HfTiSi2, (010) film, about 10 Å thick (on the ordered crystal's own axes), with Nb for the outermost Hf by RPBE → near-Fermi-level density of states (DOS, window half-width ≈ 0.2 eV) 0.644 states/eV per atom, spin polarization near EF -8.31 %, largest atomic spin magnetic moment 0.291 Bohr magnetons
Tl3SbS3 (space group R3m, No. 160) by HSE06@PBE → calculated largest gap near EF 2.060 eV, calculated gap between the highest occupied and lowest unoccupied levels 2.060 eV [experimental value: band gap 1.48 eV (direct)]
PbS (space group P63mc), neutral S vacancy, 36-atom cell by r²SCAN+rVV10 → mean radial shift ⟨Δr⟩ of the defect's first neighbours (negative if inward) -0.111 Å, maximum host-atom displacement 0.160 Å
CdSO4 (space group Cmcm, No. 63) by DFT-LDA → harmonic mean of the directional hole effective masses 3.256 m_0
TiTaW2Mo4 (space group R-3m, No. 166), Mn on the Ti site, 1 in 4 by DFT-LDA (remark: doubtful) → substitution energy E_sub 1.27 eV
In5P3As2 (space group R3m), (11-20) surface, 6.3 Å film by PBEsol+D3(BJ) → valence band maximum below the vacuum level 5.06 eV
TiMoGe2Si2 (space group F222), (110) surface, 6.3 Å film by r2SCAN meta-GGA → E_vac − EF 4.31 eV
CdI2-type HfS2, two-dimensional (2D) nanosheet, 2 layers by optB86b-vdW → calculated bandgap energy 1.14 eV [experimental value: bulk HfS2 (1T, CdI2-type, P-3m1): band gap 1.99 eV (300 K, optical absorption)]
hexagonal GaP(10-10) slab, 6.7 Å film by DFT (PBE) → CBM depth below vacuum 3.77 eV [experimental value: GaP (F-43m): electron affinity 4 eV (300 K)]
Zn3CdP8 (space group C222, No. 21) by PET-OMAD-S (machine-learned potential) → formation enthalpy -0.15 eV atom⁻¹
TiCoSi(10-10) slab (space group P-62m, No. 189), 5.2 Å film by r2SCAN meta-GGA (remark: doubtful: it includes the strain energy of another functional's geometry) → surface energy per unit area 3.08 J m-2
TaW3Si8 (space group Fmmm, No. 69), Ga on the Si site (next to 5 Si and 5 W), 1 in 16 by PET-OMat-S (machine-learned potential) → substitution energy E_sub 0.72 eV
InTe (space group P63/mmc, No. 194), two-dimensional (2D) nanosheet, 3 layers by PBE+D3(BJ) → cleavage energy Ecl 0.30 J m-2
ScVGe4 (space group F222), (110) surface, 8.7 Å film by DFT (PBEsol) → near-Fermi-level density of states (DOS, window half-width ≈ 0.2 eV) 0.695 states/eV per atom
FeNiB2(100) slab (space group Pmn21, No. 31), 7.7 Å film by DFT (PBEsol) (remark: doubtful) → surface energy per unit area 3.39 J m-2
chalcopyrite MgSiN2(110) slab, 9.8 Å film by HSE06@PBE → calculated bandgap energy 3.87 eV [experimental value: bulk MgSiN2 (Pna21): band gap 5.6 eV (X-ray emission and absorption)]
GaAl2Sb3 (space group P3m1, No. 156), neutral missing Ga atom, 24-atom cell by r²SCAN+D3(BJ) → calculated largest gap near EF 0.839 eV, calculated gap between the highest occupied and lowest unoccupied levels 0.000 eV
hexagonal close-packed Al(11-20) slab, 21.5 Å film by DFT (PBEsol) (remark: doubtful: it includes the strain energy of another functional's geometry) → surface energy per unit area 1.13 J m-2 [experimental value: Al (phase not stated): mean surface energy 1.08 J/m² (at melting point)]
tetragonal HfO2, neutral missing O atom, 24-atom cell, Hf-rich by optB86b-vdW (remark: doubtful: it includes the strain energy of another functional's geometry) → formation energy E_f 0.90 eV
WGeSi (space group C2/m, No. 12) by DFT (PBE) → shortest nearest-neighbor distance 2.609 Å
Sr2PbO4-type Cd2SnO4(010) slab, 5.1 Å film by DFT (PBE) → calculated bandgap energy 0.91 eV
HfZr2Sn3Se12, two-dimensional (2D) nanosheet by DFT (PBE) → formation enthalpy -0.79 eV atom⁻¹
In6SbAs4P (space group Cm, No. 8) by GFN1-xTB (tight binding) → S-wave velocity of the polycrystalline material 1.585 km/s, θD^el 173.6 K
Na3LiH8O4Cl4 (space group C2/m, No. 12) by SevenNet-0 (machine-learned potential) → formation enthalpy -1.40 eV atom⁻¹